{"formula": "Pb2Nb2O3(SeO3)4", "sg": "C2/c", "case": "on the r2SCAN structure", "xc": "r2SCAN0", "calculated energy band gap [eV]": 4.8, "lab value": "Pb2Nb2O3(SeO3)4 (monoclinic): band gap = 3.15 eV"}
{"formula": "erbium trichloride (ErCl3)", "sg": "No. 12", "xc": "B3LYP", "remark": "it relaxed far from the starting structure; 4f levels left out", "calculated energy band gap [eV]": 7.0}
{"formula": "brucite MDH", "xc": "DFT-HSE06", "calculated energy band gap [eV]": 6.1}
{"formula": "alpha-MgH2", "sg": "P42/mnm", "case": "on the r2SCAN structure", "xc": "QSGW", "calculated energy band gap [eV]": 7.4}
{"formula": "Th2Se5", "sg": "No. 60", "case": "geometry: r2SCAN", "xc": "HSE06 with spin-orbit coupling", "calculated energy band gap [eV]": 1.3}
{"formula": "β-pyrochlore KOs2O6", "xc": "RPBE", "calculated energy band gap [eV]": 0.0, "lab value": "band gap = 0 eV (β-pyrochlore, a metal, no gap)"}
{"formula": "wolframite-type manganese(II) molybdate", "xc": "r2SCAN+rVV10", "calculated energy band gap [eV]": 1.1}
{"formula": "Na2ZnGe2Se6", "sg": "No. 140", "xc": "BEEF-vdW", "calculated energy band gap [eV]": 1.4, "lab value": "Na2ZnGe2Se6 (tetragonal): band gap = 2.36 eV"}
{"formula": "cubic barium zirconium oxide", "case": "geometry: r2SCAN", "xc": "HSE06 with spin-orbit coupling", "calculated energy band gap [eV]": 4.7, "lab value": "band gap = 5.0 eV (perovskite, powder, optical spectroscopy)"}
{"formula": "melilite-type Sr2CdGe2OS6", "xc": "r2SCAN0", "calculated energy band gap [eV]": 4.7, "lab value": "band gap = 3.62 eV (tetragonal)"}
{"formula": "Na2ZnGe2S6", "sg": "No. 9", "case": "geometry: r2SCAN", "xc": "G₀W₀@PBE", "calculated energy band gap [eV]": 3.9, "lab value": "band gap = 3.25 eV"}
{"formula": "thortveitite-type Mn2P2O7", "sg": "C2/m", "xc": "r2SCANh", "calculated energy band gap [eV]": 4.9}
{"formula": "HoCoO3", "sg": "Pnma", "xc": "DFT-HSE06", "remark": "4f levels left out", "calculated energy band gap [eV]": 3.2}
{"formula": "CsCuZrS3", "sg": "No. 63", "case": "geometry: r2SCAN", "xc": "r2SCAN with spin-orbit coupling", "calculated energy band gap [eV]": 0.9, "lab value": "band gap = 1.42 eV (diffuse reflectance)"}
{"formula": "KF", "sg": "Fm-3m", "xc": "HSE06+D3", "calculated energy band gap [eV]": 8.4, "lab value": "band gap = 10.9 eV"}
{"formula": "Pr2Te4O11", "sg": "No. 15", "xc": "HSE06+D3", "remark": "4f levels left out", "calculated energy band gap [eV]": 4.7}
{"formula": "Sm4GaSbS9", "sg": "No. 41", "xc": "DFT-PBE", "remark": "4f levels left out", "calculated energy band gap [eV]": 2.2, "lab value": "optical gap = 2.23 eV (orthorhombic)"}
{"formula": "HgCr2Se4", "sg": "Fd-3m", "xc": "BEEF-vdW", "calculated energy band gap [eV]": 0.0, "lab value": "optical gap = 0.84 eV (spinel, 298 K)"}
{"formula": "TbIG (Tb3Fe5O12)", "sg": "No. 230", "xc": "DFT-HSE06", "remark": "4f levels left out", "calculated energy band gap [eV]": 3.2}
{"formula": "delafossite copper indium oxide", "xc": "r2SCAN+rVV10", "calculated energy band gap [eV]": 0.7}
{"formula": "alpha-diarsenic tritelluride", "xc": "optB86b-vdW", "calculated energy band gap [eV]": 0.3, "lab value": "band gap = 1.0 eV (monoclinic, 0 K)"}
{"formula": "Zn2P2S6", "sg": "C2/m", "case": "on the r2SCAN+rVV10 structure", "xc": "HSE06 with spin-orbit coupling", "calculated energy band gap [eV]": 3.2, "lab value": "band gap = 3.5 eV"}
{"formula": "LiCu3TiS4", "sg": "No. 215", "case": "geometry: r2SCAN", "xc": "HISS", "calculated energy band gap [eV]": 2.9, "lab value": "band gap = 2.23 eV (powder, diffuse reflectance)"}
{"formula": "CrSb2", "sg": "Pnnm", "xc": "vdW-DF-cx", "calculated energy band gap [eV]": 0.0, "lab value": "band gap = 0.16 eV (marcasite/loellingite type, 300 to 550 K, thermal gap, from slope Eg/2kT, resistivity vs temperature)"}